DFT results

Formula	Space group	System	Functional	Remark	Result	measured
monoclinic NbHfZr2Se8	C2/m	-1% (100) biaxial strain	DFT-HSE06	-	N(E) within ~0.4 eV of EF 0.289 states/eV per atom	-
HfWMo2Te8	C2	-	SCAN	-	N(E) within ~0.4 eV of EF 0.528 states/eV per atom	-
rhombohedral In2Ag6Ca3Sr	R3m	-	r2SCAN+SOC	-	N(E) within ~0.4 eV of EF 0.470 states/eV per atom	-
Sc6Pd4AlIn	I4/mmm	-	DFT-r2SCAN	-	N(E) within ~0.4 eV of EF 0.628 states/eV per atom	-
orthorhombic InTlLa3	Imm2	-	DFT-PBEsol	-	N(E) within ~0.4 eV of EF 1.023 states/eV per atom; highest Gamma-point phonon wavenumber of the calculated cell 139.2 1/cm; La3In2–La3Tl2 mixing energy (Immm endmembers as reference) 0.935 meV per atom	-
orthorhombic Pd2LaMgLi	F222	-	optB88-vdW	-	N(E) within ~0.4 eV of EF 0.466 states/eV per atom; Mg2LaPd2–Li2LaPd2 mixing energy (I4/mmm endmembers as reference) -17.40 meV per atom	-
cubic Bi3Ga4Sb	P-43m	-	DFT-PBEsol	-	N(E) within ~0.4 eV of EF 0.097 states/eV per atom; highest Gamma-point phonon wavenumber of the calculated cell 193.9 1/cm; GaSb–GaBi mixing energy (F-43m endmembers as reference) 5.343 meV per atom	-
monoclinic Cu8WCr	P2/m	-	optB88-vdW	-	N(E) within ~0.4 eV of EF 0.544 states/eV per atom	-
MnGa4	Im-3m	at 8 GPa	rSCAN	-	N(E) within ~0.4 eV of EF 0.242 states/eV per atom; maximum local spin moment 1.557 μB	MnGa4 (cubic PtHg4 type, Im-3m) at ambient pressure: ordered moment = 0.8 μB (for Mn, 1.5 K, neutron powder diffraction)
tetragonal CuMn3N	P-4m2	-	PBEsol+SOC	-	N(E) within ~0.4 eV of EF 0.849 states/eV per atom; maximum local spin moment 2.459 μB; maximum absolute site-resolved orbital moment m_orb 0.018 μB	CuMn3N (tetragonal, P4/mmm): ordered moment = 1.12 μB (for Mn, Mn III site, approximate)
monoclinic InAlCr4B4	C2/m	-	DFT-PBEsol	-	N(E) within ~0.4 eV of EF 0.642 states/eV per atom; VRH shear modulus G 134.9 GPa; VRH-averaged elastic modulus E 336.0 GPa; highest Gamma-point phonon wavenumber of the calculated cell 898.6 1/cm; Cr2AlB2–Cr2InB2 mixing energy (Cmmm endmembers as reference) 35.36 meV per atom; Poisson's ratio from the Hill-averaged bulk and shear moduli 0.246	-
BaMnFeP2	I-4m2	-	DFT-PBEsol	doubtful	N(E) within ~0.4 eV of EF 0.846 states/eV per atom; spin polarisation near the Fermi level -35.09 %	-
Y3ZrCo6Al2	R3m	-	DFT-PBEsol	-	N(E) within ~0.4 eV of EF 1.071 states/eV per atom; VRH shear modulus G 49.94 GPa; VRH-averaged elastic modulus E 132.5 GPa; highest Gamma-point phonon wavenumber of the calculated cell 395.0 1/cm; Zr2Co3Al–Y2Co3Al mixing energy (R-3m endmembers as reference) 14.47 meV per atom; Poisson's ratio from the Hill-averaged bulk and shear moduli 0.327	-
monoclinic Ag2Pt5Pd	P2/m	-	DFT (LDA)	-	N(E) within ~0.4 eV of EF 1.178 states/eV per atom	-
SnGe4C7	P3m1	-	r2SCAN+SOC	-	N(E) within ~0.4 eV of EF 0.164 states/eV per atom	-
η-Mn3N2	I4/mmm	-	DFT-PBEsol	-	N(E) within ~0.4 eV of EF 0.641 states/eV per atom; maximum local spin moment 2.443 μB	ordered moment = 3.4 μB (for Mn, 11 K, neutron powder diffraction)
tetragonal AlCuPt2	P4/mmm	-	DFT-PBEsol	-	N(E) within ~0.4 eV of EF 0.212 states/eV per atom	-
orthorhombic Ru3NbTa	Cmcm	-	DFT-r2SCAN	-	N(E) within ~0.4 eV of EF 0.619 states/eV per atom; highest Gamma-point phonon wavenumber of the calculated cell 257.1 1/cm; Ta2Ru3–Nb2Ru3 mixing energy (I4/mmm endmembers as reference) 0.140 meV per atom	-
Hf8Ir2AgAu	I4/mmm	-	DFT-HSE06	-	N(E) within ~0.4 eV of EF 0.408 states/eV per atom; highest Gamma-point phonon wavenumber of the calculated cell 182.9 1/cm	-
tetragonal Ga4Co2Fe	I4/mmm	-	DFT-PBEsol	-	N(E) within ~0.4 eV of EF 0.518 states/eV per atom; spin polarisation near the Fermi level -1.78 %; highest Gamma-point phonon wavenumber of the calculated cell 318.7 1/cm; maximum local spin moment 0.452 μB	-
monoclinic Cd2ZnPd3Mg3Ba3	Cm	-	DFT-PBEsol	-	N(E) within ~0.4 eV of EF 0.552 states/eV per atom; VRH shear modulus G 16.50 GPa; VRH-averaged elastic modulus E 43.25 GPa; highest Gamma-point phonon wavenumber of the calculated cell 280.7 1/cm; BaMgPdZn–BaMgPdCd mixing energy (R3m endmembers as reference) 1.259 meV per atom; Poisson's ratio from the Hill-averaged bulk and shear moduli 0.310	-
trigonal Mo2Ti3Si3C8	P3m1	-	SCAN	-	N(E) within ~0.4 eV of EF 0.319 states/eV per atom	-
monoclinic Pt2La2SbAs	C2/m	-	DFT-PBEsol	-	N(E) within ~0.4 eV of EF 0.396 states/eV per atom; VRH shear modulus G 39.32 GPa; VRH-averaged elastic modulus E 104.6 GPa; highest Gamma-point phonon wavenumber of the calculated cell 218.2 1/cm; Poisson's ratio from the Hill-averaged bulk and shear moduli 0.330; polycrystalline longitudinal sound velocity 3.878 km/s	-
monoclinic In3Zr5HfN3	Cm	-	DFT-r2SCAN	-	N(E) within ~0.4 eV of EF 0.392 states/eV per atom	-
rhombohedral Nb5VN6	R32	-	DFT-PBEsol	-	N(E) within ~0.4 eV of EF 0.175 states/eV per atom; VRH shear modulus G 225.5 GPa; VRH-averaged elastic modulus E 553.2 GPa; stiffness matrix element C11 595.9 GPa; stiffness matrix element C12 222.3 GPa; stiffness matrix element C13 148.0 GPa	-
MgCdInBi	Pmmm	-	HSE12s	-	N(E) within ~0.4 eV of EF 0.351 states/eV per atom; highest Gamma-point phonon wavenumber of the calculated cell 176.4 1/cm	-
orthorhombic NbTa2C3	Amm2	-	r2SCAN+rVV10	-	N(E) within ~0.4 eV of EF 0.717 states/eV per atom	-
tetragonal NiCoTe2O2	P4mm	-	DFT-PBEsol	-	N(E) within ~0.4 eV of EF 0.720 states/eV per atom; spin polarisation near the Fermi level 1.26 %; highest Gamma-point phonon wavenumber of the calculated cell 587.0 1/cm; maximum local spin moment 0.435 μB	-
cubic AlW	Fd-3m	-	AM05	-	N(E) within ~0.4 eV of EF 0.325 states/eV per atom; direction-averaged Drude plasma frequency 2.992 eV; orientation-averaged ρλ product 30.55 10⁻¹⁶ Ω m²; relative total energy (P4/nmm phase taken as zero) 66.40 meV per atom	-
hexagonal VZr3Hf2N6	P-62m	-	DFT-HSE06	-	N(E) within ~0.4 eV of EF 0.211 states/eV per atom; spin polarisation near the Fermi level 8.45 %; maximum local spin moment 1.631 μB	-
C15 TaV2	Fd-3m	-	DFT (LDA)	-	N(E) within ~0.4 eV of EF 1.238 states/eV per atom	-
hcp Re	-	-	LAK	-	N(E) within ~0.4 eV of EF 0.772 states/eV per atom	-